tetragonal ordered AlAs₀.₅Sb₀.₅ (space group No. 123) was studied in GGA-PBEsol, where its volume equals 21 Å³/atom. monoclinic Bi₄NO₄I (space group No. 12) was studied in DFT-LDA, where its volume equals 18 Å³/atom. TaSi3C4 (space group P3m1) was studied in GFN1-xTB (tight binding), where its volume equals 12 Å³/atom. Within MACE-MPA-0 (machine-learned potential), tetragonal ordered Zr₀.₇₅Hf₀.₂₅O₂ (space group No. 115) (+0.75% biaxial strain in the (001) plane) is found to have a volume of 12 Å³/atom. ZrTi5N4O6 (space group Cm) (+0.5% biaxial strain in the (001) plane) was studied in GGA-PBE, where its volume equals 12 Å³/atom. In the lab, AlN (P63mc) shows a volume of 10.43 Å³/atom (diffraction). AlN was studied in PET-OMAD-S+D3(BJ) (machine-learned potential), where its volume equals 10 Å³/atom. Measurements on TiCo3 (Pm-3m) find a volume of 11.80 Å³/atom (diffraction). L12 TiCo₃ (space group No. 221) was studied in GGA-PBE, where its volume equals 12 Å³/atom. Ti6Co8Ni8Si7 (space group Fm-3m) was studied in GGA-PBE, where its volume equals 12 Å³/atom. monoclinic ordered In₀.₂₅Al₀.₇₅N (space group No. 8) (-3% uniaxial strain along [010]) was studied in PET-MAD-S 1.6 (machine-learned potential), where its volume equals 11 Å³/atom. Within GGA-PBE, orthorhombic MnCoNi₂ (space group No. 47) is found to have a volume of 11 Å³/atom. orthorhombic HfSnO₄ (space group No. 65) was studied in PET-MAD-S 1.6 (machine-learned potential), where its volume equals 12 Å³/atom. Within MEAM (force field), PdNi (space group P-3m1) (-3% biaxial strain in the (0001) plane) is found to have a volume of 13 Å³/atom. orthorhombic SnPt₃S₄ (space group No. 47) was studied in DFT-LDA, where its volume equals 20 Å³/atom. YScN2 (space group C2/m) was studied in PET-OMat-S (machine-learned potential), where its volume equals 13 Å³/atom. Within DFT-LDA, trigonal ScYO₃ (space group No. 156) is found to have a volume of 12 Å³/atom. Within LAK, trigonal ordered Si₀.₅Ge₀.₅ (space group No. 156) (+1.2% biaxial strain in the (0001) plane) is found to have a volume of 23 Å³/atom.